Simulation summary

BaAu2O2 [I41/amd, #141] by r2SCAN+rVV10 => modulus of rigidity 20 GPa, Young's modulus E 56 GPa
KCdVO4 [Cmcm, #63] by r²SCAN => theoretical energy gap 3.63 eV
Na4Zr3O8 [P4132, #213] by r²SCAN => formation energy -2.95 eV/atom
AsP3S6 [P21/m], (100) surface by r2SCAN+rVV10 => electron affinity E_ea calculated with a semilocal XC functional 3.89 eV, semilocal ionization energy 6.11 eV
CaHfN2 [P4/nmm, #129] by HSE06 => theoretical energy gap 2.85 eV
Cu2CdSiS4 [I-42m, #121] by r²SCAN => modulus of rigidity 31 GPa, Young's modulus E 83 GPa
Ti4Mo3Co [R-3m] by r²SCAN => formation energy -0.09 eV/atom
GdFeO3-type YTiO3 by r²SCAN => net spin moment 0.20 μB/atom [experiment: saturation moment per atom 0.168 μB (orthorhombic GdFeO3-type perovskite, single crystal, 5 K, SQUID magnetometry)]
B2 RbF by r2SCAN+rVV10 => modulus of rigidity 21 GPa, Young's modulus E 53 GPa [experiment: RbF (NaCl structure, Fm-3m): Young's modulus 33.35 GPa (polycrystal, 298 K, Voigt-Reuss-Hill average of single-crystal constants, from single-crystal elastic constants); RbF (rocksalt, Fm-3m): shear modulus 13 GPa]
Ga23Ge2As12P11(11-21) surface [P3m1, #156] by r²SCAN => γ_surf 0.96 J/m²
YCuMg3S5 [Cmcm] by HSE06 => theoretical energy gap 2.49 eV
K2Cu7Sn2O12 [C2/m, #12] by r2SCAN+U+rVV10 => modulus of rigidity 32 GPa, Young's modulus E 81 GPa
FeTi2TaO8 [Pmma, #51] by r2SCAN+U => B_0 176 GPa
Na2Sc5B8O2 [R-3m, #166] by a learned potential, on a structure that the potential relaxed and DFT didn't => equilibrium volume V_0 from ML force field relaxation only (no DFT relaxation) 11.41 A^3/atom, MLFF formation energy E_form of the MLFF-optimised structure without DFT re-optimisation -1.311 eV/atom, ML-potential decomposition energy (negative if stable, structure relaxed by the potential and not by DFT) 69 meV/atom
Ni26Bi15S16 [P1] by r2SCAN+rVV10 => net spin moment 0.00 μB/atom
KPb5GaO12(101) surface [C2/m, #12] by r2SCAN+rVV10 (remark: about 0.7 eV more on a face of like energy) => semilocal ionization energy 6.68 eV, electron affinity E_ea calculated with a semilocal XC functional 5.75 eV
Ba3ThB24 [Im-3m, #229], point defect H_i by r²SCAN => E_b of one added H atom -1.31 eV, volume change on inserting one H atom 3.8 Å³, ΔM_tot of the cell on adding one H atom 0.00 μ_B
Ti33N38 [P4/mmm] by r²SCAN => modulus of rigidity 67 GPa, Young's modulus E 176 GPa
Tl3Y5O12 [R-3, #148], gap: HSE06, wavelength: 589, thickness: 500 by an independent-particle absorption spectrum (r2SCAN, shifted to HSE06's gap) => theoretical energy of the absorption threshold above the fundamental gap 0.39 eV, refractive index n (λ = 589 nm) 2.14, 589 nm birefringence 0.032
BaCeO2(O2) [P42/mmc, #131] by r²SCAN => average volume per atom 15.5 A^3/atom
Li7CuGa8Te16 [P-4, #81] by r²SCAN => modulus of rigidity 16 GPa, Young's modulus E 41 GPa
Na2Ir2O7 [I41md, #109] by r²SCAN => formation energy -0.95 eV/atom
Ra(NO3)2 [P-1, #2] by r2SCAN+rVV10 => modulus of rigidity 12 GPa, Young's modulus E 32 GPa
SmTa26C27 [Fm-3m, #225] by r²SCAN => average volume per atom 11.3 A^3/atom
ScCu24Al7(100) surface [Fm-3m, #225] by r²SCAN => γ_surf 1.75 J/m²
CuCr2O6(OH)2 [P21/c, #14] by r2SCAN+U+rVV10 => net spin moment 0.00 μB/atom
BeAlF5(001) surface [P4/n, #85] by r²SCAN => γ_surf 0.60 J/m²
GaPO4 [P2/c, #13], carriers: electrons by HSE06 => HSE06 electron effective mass along the lightest direction 0.50 m_e, maximum eigenvalue of the electron effective mass tensor at the HSE06 level 0.52 m_e, assured electron density-of-states effective mass (HSE06) 0.51 m_e, HSE06 Fermi surface complexity factor for electrons 1, assured Fermi surface complexity factor for electrons from HSE06 1, minimum vertical separation between the two lowest conduction bands near the CBM (HSE06) 1.27 eV
YCoSn2 [P21/m] by r²SCAN => average volume per atom 22.1 A^3/atom
CuAu-ordered InAlAs2(110) surface [P-4m2, #115] by r²SCAN => γ_surf 0.92 J/m²
Mg3Co2Sc2O8 [C2/m] by HSE06 => theoretical energy gap 4.18 eV
Mo4PdAu [Pmma, #51] by r²SCAN => average volume per atom 15.8 A^3/atom